Simulation summary

Within GGA-PBEsol, Sr3Ru2O7 (bilayer strontium ruthenate) in I4/mmm, no. 139 (-3% uniaxial strain parallel to [110]) is found to have an average volume per atom of 12.7 Å³ per atom. In the lab, unstrained Sr3Ru2O7 (I4/mmm) shows a volume of 12.96 Å³/atom (diffraction).
Within PBE+U, LTT Pr2NiO4 is found to have an average volume per atom of 13.6 Å³ per atom. In the lab, it shows a volume of 13.10 Å³/atom (diffraction).
Within r²SCAN, Mg3SeTe2 in Imm2, no. 44 (+1.5% (010) biaxial strain) is found to have an average volume per atom of 31.5 Å³ per atom.
Within MACE-MPA-0 (machine-learned potential), HfMo3N4 in P2/m is found to have an average volume per atom of 10.6 Å³ per atom.
H4MnO2Br2 in C2/m, no. 12 (+2% uniaxial strain parallel to [010]) was studied in r²SCAN (remark: not the ground state), where its average volume per atom equals 14.8 Å³ per atom.
Within r²SCAN, SnGe2Si5 in P3m1, no. 156 (+0.8% (0001) biaxial strain) is found to have an average volume per atom of 22.6 Å³ per atom.
beta-gallium nitride was studied in r²SCAN, where its average volume per atom equals 11.7 Å³ per atom. In the lab, GaN (P63mc) shows a volume of 11.52 Å³/atom (diffraction).
Within PET-MAD-S 1.6 (machine-learned potential), WC-type molybdenum mononitride is found to have an average volume per atom of 10.1 Å³ per atom. As measured, MoN (P63mc) has a volume of 10.01 Å³/atom (diffraction).
NaAgS in Pnma, no. 62 (pressurized to 8 GPa) was studied in PBEsol+D3(BJ), where its average volume per atom equals 16.1 Å³ per atom.
TaNbMoP3 in P3m1 (-1% biaxial strain in the (0001) plane) was studied in GGA-PBEsol, where its average volume per atom equals 14.9 Å³ per atom.
Within SevenNet-l3i5 (machine-learned potential), ScGa2AlO6 in R3, no. 146 is found to have an average volume per atom of 10.1 Å³ per atom.
Within rev-vdW-DF2, In4AlN5 in R3m, no. 160 is found to have an average volume per atom of 15.0 Å³ per atom.
SiC (silicon carbide) in P3m1, no. 156 was studied in GGA-PBEsol, where its average volume per atom equals 10.5 Å³ per atom. Measurements on SiC (24-layer polytype, R3m) find a volume of 10.37 Å³/atom (diffraction).
Within SevenNet-0 (machine-learned potential), Ta4CN3 in Cmmm, no. 65 is found to have an average volume per atom of 11.0 Å³ per atom.
Mg2Zn3O5 in R3m, no. 160 (-1% uniaxial strain parallel to [0001]) was studied in SevenNet-0 (machine-learned potential), where its average volume per atom equals 12.3 Å³ per atom.
Within PET-OMat-S (machine-learned potential), LaIn6 in P4/nbm, no. 125 is found to have an average volume per atom of 28.1 Å³ per atom.